Calculated properties

When the (11-20) facet of Al2Ni3PdHf2 (P3m1) (8.2 Å film) is calculated with HSE06, the calculated band gap is 0.0 eV. When Bi2S2Se (Immm) is calculated with revTPSS, the calculated band gap is 0.9 eV. We ran HSE06 on the (10-11) facet of In4Ni2Mg (R-3m) (7.4 Å film) and found that its calculated band gap is 0.0 eV. When WTiHf4 (Amm2) is calculated with WC, the calculated band gap is 0.0 eV. We ran HSE03 on Sn2CdPb2S5 (R-3m) and found that its calculated band gap is 0.5 eV. When the (100) facet of Al2CaSe4 (I422) (14.9 Å film) is calculated with GW (G₀W₀@r2SCAN), the calculated band gap is 4.6 eV. When TeBiCl (Cmc2_1) is calculated with DD-r2SCANH, the calculated band gap is 2.2 eV. Experimentally, TeBiCl (polar hexagonal layered, P63mc) has a band gap of 0.7 eV (optical spectroscopy). We ran HSE06 on FeMn5Ni6 (C2/m) and found that its calculated band gap is 0.0 eV.